DFT results

OsPdP (F-43m)
functional: r2SCAN+SOC
mean atomic volume: 14 Å^3/atom

MgAg2GeS4 (P-42m)
functional: DFT-LDA
mean atomic volume: 22 Å^3/atom

AlBiO4 (Cmmm)
functional: SevenNet-l3i5 (machine-learned potential)
mean atomic volume: 12 Å^3/atom

MgScCu4 (F-43m)
functional: GGA-PBEsol
mean atomic volume: 14 Å^3/atom

ordered AlP0.2Sb0.8 (I-4), +2.4% biaxial strain in the (001) plane
functional: PET-OMAD-S (machine-learned potential)
mean atomic volume: 28 Å^3/atom

Sr2AgIn3 (Cm)
functional: GGA-PBEsol
mean atomic volume: 28 Å^3/atom

Ga2Se2S (Cm)
functional: r²SCAN
mean atomic volume: 26 Å^3/atom

ordered In0.25Ga0.75As (Pmm2)
functional: PET-OMAD-S (machine-learned potential)
mean atomic volume: 24 Å^3/atom

Re4CoNiSn6 (Immm)
functional: SevenNet-0 (machine-learned potential)
mean atomic volume: 20 Å^3/atom

B33 HfPt (Cmcm)
functional: r²SCAN
mean atomic volume: 19 Å^3/atom
measured: HfPt (Pm-3m): volume = 16.85 Å³/atom (diffraction)

CdPb3S3Se (R3m)
functional: HSE
mean atomic volume: 26 Å^3/atom

MgZrZn2 (Fm-3m)
functional: DFT-LDA
mean atomic volume: 16 Å^3/atom

SnB2TiS6 (R-3), -0.5% biaxial strain in the (0001) plane
functional: r²SCAN
mean atomic volume: 20 Å^3/atom

NbMo2Se2Te4 (P3m1), -3% biaxial strain in the (0001) plane
functional: rVV10
mean atomic volume: 25 Å^3/atom

Na3In3Se4S2 (C2/m)
functional: GGA-PBEsol
mean atomic volume: 23 Å^3/atom

V2S3 (divanadium trisulfide) (R-3c), at 6 GPa
functional: r²SCAN
mean atomic volume: 15 Å^3/atom